First-principles data

(100)-oriented EuAu2Ge2 surface (I4/mmm), 8.8 Å slab by HSE06 hybrid DFT => spin polarization near the Fermi level 0.85 %, highest spin magnetic moment among all atomic sites 6.992 μ_B
Hf2Ti5N7 (R-3m) by DFT (PBEsol) => average DOS within approximately ±0.4 eV of the Fermi level 0.383 states/eV per atom
HfZr4C4 (I4/m), neutral vacancy on the Zr sublattice (VZr), supercell size: 36 atoms, reference: pure elements by PET-OMat-S (machine-learned potential) => defect formation energy 6.56 eV
(100)-oriented Y3Pd2 surface (P4/mbm), 7.7 Å slab by DFT (PBEsol) => computed energy gap 0.00 eV
Mn3Sn, (10-10) surface slab, thickness ~9 Å, Pb replacing the outermost Sn atoms by BEEF-vdW => average DOS within approximately ±0.2 eV of the Fermi level 1.224 states/eV per atom, spin polarization near the Fermi level 25.57 %, highest spin magnetic moment among all atomic sites 2.209 μ_B
CaN6 (Fddd) by PET-OMAD-S (machine-learned potential) => isotropic shear modulus μ (Hill approximation) 21.44 GPa, isotropic Young's modulus in the Voigt–Reuss–Hill (VRH) scheme 55.79 GPa, Poisson's ratio (Hill) 0.301, speed of sound (longitudinal, polycrystalline) 5.760 km s⁻¹, S-wave velocity of the polycrystalline material 3.071 km s⁻¹, elastic Debye temperature θD 434.9 K
CaPd2Zn2 (P4/mbm), Ag substituting for Pd (AgPd), 1/12 substitution by r²SCAN+SOC => average DOS within approximately ±0.4 eV of the Fermi level 0.336 states/eV per atom
α-SnSe, atomically thin sheet, 1L by r²SCAN+rVV10 => electron effective mass m* 0.17 m_0
lizardite (Mg3H4Si2O9) (P31m) by r²SCAN+D3(BJ) => volume 9.7 Å3/atom; vs experiment: volume 9.90 Å³/atom (diffraction)
Zr3SnO8 (P-43m), Hf substituting for Zr (HfZr), 1/12 substitution by HSE06 hybrid DFT => computed largest gap near EF 5.723 eV, computed gap between the highest occupied and lowest unoccupied levels 5.723 eV
Hf2RuZn (P4/mmm), (110) surface, 13.6 Å film by HSEsol => E_vac − EF 4.42 eV
(100)-oriented Fe5Ga surface (C2/m), 3.4 Å slab by r²SCAN+SOC => average DOS within approximately ±0.2 eV of the Fermi level 0.660 states/eV per atom, highest spin magnetic moment among all atomic sites 3.037 μ_B, max. abs. orbital moment on a single atom 0.047 μ_B
NiO (Fm-3m) by HSE06 hybrid DFT (remark: not the ground state) => computed largest gap near EF 3.074 eV, computed gap between the highest occupied and lowest unoccupied levels 3.074 eV, highest spin magnetic moment among all atomic sites 1.759 μ_B; vs experiment: band gap 4.2 eV (probably optical gap), ordered moment 2 μB (for Ni, bulk)
Ti2RhPtCu2Al2 (P-4m2) by HSE06 hybrid DFT => volume 14.1 Å3/atom
Ni3Au2In2 (R-3m), Ga substituting for In (GaIn), 12.5% Ga substitution by r2SCAN meta-GGA => a-axis lattice constant 4.316 angstrom, cell parameter along the c axis 20.18 angstrom, ⟨d⟩ from the doped site to its 10 NNs 2.627 angstrom, change in cell volume per atom -1.386 %
HgMoNi2 (P4/mmm) by DFT-LDA => average DOS within approximately ±0.4 eV of the Fermi level 0.721 states/eV per atom
TiMo2S3Se3 (Cm), atomically thin sheet, 1L by r²SCAN+rVV10 (remark: doubtful) => IP 6.05 eV
FeCoHfSi2 (I-4m2), neutral Co-on-Fe antisite defect (CoFe), 25-site supercell by DFT (PBEsol) => average DOS within approximately ±0.4 eV of the Fermi level 0.548 states/eV per atom
(100)-oriented BaMgAgGe2 surface (I-4m2), 6.8 Å slab by HSE06 hybrid DFT (remark: doubtful: it includes the strain energy of another functional's geometry) => surface energy 0.91 J m-2
2H-YCuO2, Lu substituting for Y (LuY), 1/8 substitution by SG4 => computed largest gap near EF 2.659 eV, computed gap between the highest occupied and lowest unoccupied levels 2.659 eV; vs experiment: undoped YCuO2 (phase not stated): optical gap 3.5 eV
ZrFe3B2 (P6/mmm), S substituting for B (SB), 1/12 substitution by HSEsol => average DOS within approximately ±0.4 eV of the Fermi level 0.442 states/eV per atom, spin polarization near the Fermi level 13.06 %, total spin magnetic moment of the cell 40.06 μ_B, highest spin magnetic moment among all atomic sites 2.623 μ_B
Si2Se, sheet by BLYP => IP 4.52 eV
V3S4 (C2/m) by MACE-MPA-0 (machine-learned potential) (remark: not the ground state) => volume 15.3 Å3/atom; vs experiment: volume 15.62 Å³/atom (diffraction)
NbAu (Cmme), Mo substituting for Nb (MoNb), 1/16 substitution by HSE06 hybrid DFT => average DOS within approximately ±0.4 eV of the Fermi level 0.511 states/eV per atom
Ba3CaMg (Cmcm), (001) surface, 9.3 Å film by HISS (remark: doubtful: it includes the strain energy of another functional's geometry) => surface energy 0.33 J m-2
SrScCuSeTe2 (Cmcm) by PET-OMat-S (machine-learned potential) (remark: without LO-TO splitting) => top zone-centre optical mode 220 1/cm
MgV2Se4 (C2/m), (010) surface, 8.5 Å film by r2SCAN meta-GGA => E_vac − EF 4.74 eV
(110)-oriented AuGeP2 surface (I-42d), 3.9 Å slab by HSE06 hybrid DFT => average DOS within approximately ±0.2 eV of the Fermi level 0.500 states/eV per atom
InBiO2 (R-3m) by OFR2 => computed energy gap 0.00 eV
Ta2RuFe3 (P63/mmc), neutral Fe vacancy, 36-atom cell, from the pure elements by HSE06 hybrid DFT (remark: doubtful: it includes the strain energy of another functional's geometry) => defect formation energy 1.84 eV
Sr2BiSbV2O10 (P1) by MS1 (remark: doubtful: it includes the strain energy of another functional's geometry) => enthalpy of mixing ΔH_mix from the P-1 end members SrBiVO5 and SrSbVO5 -3.192 meV atom⁻¹
NiCu2Al3 (P4/mmm) by DFT (PBEsol) => lowest q = 0 optical phonon frequency ν_opt (minus sign if imaginary) 121.8 1/cm